Calculated properties

Sr2CuO2Cl (space group R-3m)
functional: PET-MAD-S 1.6+D3(BJ) (machine-learned potential)
volume: 21.1 Å³ per atom
experiment: Sr2CuO2Cl (P3121): volume = 21.34 Å³/atom (diffraction)

TiGe (space group P63/mmc)
functional: TM
volume: 17.1 Å³ per atom

AlBN2 (space group P3m1)
functional: AM05
volume: 8.2 Å³ per atom

Y6AlGaSe4 (space group C2/m), biaxial ε_∥ = +1.5%, (001) plane
functional: HSE06
volume: 25.1 Å³ per atom

AlGa3TiO8 (space group Cm), at 15 gigapascals
functional: r2SCAN
volume: 9.9 Å³ per atom

Al2ZnSnN4 (space group Pm)
functional: r2SCAN
volume: 11.9 Å³ per atom

MgCdHgS3 (space group Cm)
functional: PET-OMAD-S (machine-learned potential)
volume: 24.1 Å³ per atom

InAl3P3As (space group Amm2)
functional: AM05
volume: 22.6 Å³ per atom

Hf2N2Se (space group Immm)
functional: PBEsol
volume: 17.1 Å³ per atom

Ga4AlSbAs4 (space group R3m)
functional: GFN1-xTB (tight binding)
volume: 24.5 Å³ per atom

YScAlN3 (space group P3m1), uniaxial [1-100] strain of +2.4%
functional: LAK
volume: 11.8 Å³ per atom

C6N4 (space group P21/c), at 2 gigapascals
functional: rVV10
volume: 13.3 Å³ per atom